r2SCAN meta-GGA gives scandium tantalate (Cmc21) a volume of 12.7 Å³/atom.
DFT (PBEsol) gives AuAgZn2 (Fm-3m) an energy of formation of -0.17 eV/atom.
PBE+D3 gives Ag2FBr (P4/nmm) (remark: doubtful: the cell is unstable against strain in DFT) a shear modulus (Hill average) of 8.50 GPa, a Young's modulus (Hill average) of 23.98 GPa, an elastic constant C11 of 56.62 GPa, an elastic constant C12 of 42.65 GPa, an elastic constant C13 of 35.16 GPa and an elastic constant C33 of 60.34 GPa.
rev-vdW-DF2 predicts that WMoO6 (P21/m) (biaxially strained by +2% in the (001) plane) has a volume of 12.9 Å³/atom.
r2SCAN meta-GGA gives AlBN2 (Amm2) (at 1 GPa) a mean electron mass of 0.45 m_e.
rev-vdW-DF2 gives molybdenum monocarbide (F-43m) a density of states within about 0.2 eV of the Fermi level of 0.636 states/eV per atom and a mean Fermi velocity of 3.764 10⁵ m/s.
rVV10 gives ZrSnSe2Te2 (P2/m) (remark: doubtful: it includes the strain energy of another functional's geometry) an energy of formation of -0.57 eV/atom.
DFT (PBE) gives GeSiO4 (Cmmm) (biaxially strained by +1.5% in the (001) plane) a volume of 9.1 Å³/atom.
r2SCAN meta-GGA predicts that CdZnTe2 (R-3m) has a density of states within about 0.2 eV of the Fermi level of 0.392 states/eV per atom and a mean Fermi velocity of 5.136 10⁵ m/s.
DFT (PBEsol) gives CdZnGe2O6 (R3) a calculated smallest direct gap of 1.743 eV.
GW (G0W0 from PBE) gives 2H-WSe2 (P63/mmc) (remark: doubtful) a calculated band gap of 1.03 eV. As measured, it has a band gap of 1.16 eV (single crystal, indirect, photocurrent spectroscopy).
revPBE predicts that FeCo2Pd (P4mm) has a net moment of 1.64 μB/atom.
DFT-LDA predicts that lanthanum yttrium oxide (P3m1) (+2% [0001] uniaxial strain) has a calculated smallest direct gap of 3.947 eV.
MACE-MPA-0+D3(BJ) (machine-learned potential) gives Ba3ZrTi2O9 (Cmmm) (-1.5% [100] uniaxial strain) an energy relative to the unstrained cell of 2.541 meV/atom and a uniaxial stress, positive in tension of -4.033 GPa.
PET-MAD-S 1.6 (machine-learned potential) predicts that HfMo4CN4 (Imm2) (remark: without LO-TO splitting) has a top optical phonon of 665 cm-1.
DFT (PBEsol) gives iron palladium (P63/mmc) (biaxially strained by -2% in the (0001) plane) a density of states within about 0.2 eV of the Fermi level of 0.713 states/eV per atom, a mean Fermi velocity of 4.211 10⁵ m/s, a spin polarisation near the Fermi level of -58.98 %, a largest spin moment on one atom of 2.812 μB and a mean in-plane stress, positive in tension of -8.267 GPa. In the lab, unstrained FePd (P4/mmm) shows an ordered moment of 2.9 μB (for Fe, neutron diffraction).
DFT (PBE) predicts that Tb6Co2In (Immm) has a volume of 25.4 Å³/atom.
DFT (PBEsol) predicts that CdPbSeTe (P3m1) (remark: doubtful) has a mean electron mass of 0.35 m_e.
DFT-LDA gives Cd2ZnSeTe2 (Imm2) a lattice constant a of 4.317 Å, a lattice constant b of 4.349 Å, a lattice constant c of 18.43 Å, a density of 5.992 g/cm³, a mean distance to the nearest neighbour of 2.615 Å and a shortest distance from Cd to its first shell of neighbours of 2.622 Å.
vdW-DF gives rhombohedral KNbO3 (R3m) a volume of 13.8 Å³/atom. Measurements on KNbO3 (P4mm) find a volume of 12.98 Å³/atom (diffraction).
HSE06 hybrid DFT gives Ca2SiCO6 (R32) (biaxially strained by +2.4% in the (0001) plane) a calculated band gap of 5.41 eV.
DFT (PBE) gives GaAlNSb (Pmm2) a volume of 19.0 Å³/atom.
DFT (PBEsol) gives GeSi5N8 (Pm) a hole mass (harmonic mean over directions) of 1.030 m_e.
PET-OMAD-S (machine-learned potential) predicts that Ge3C (P3m1) has a bulk modulus of 95 GPa.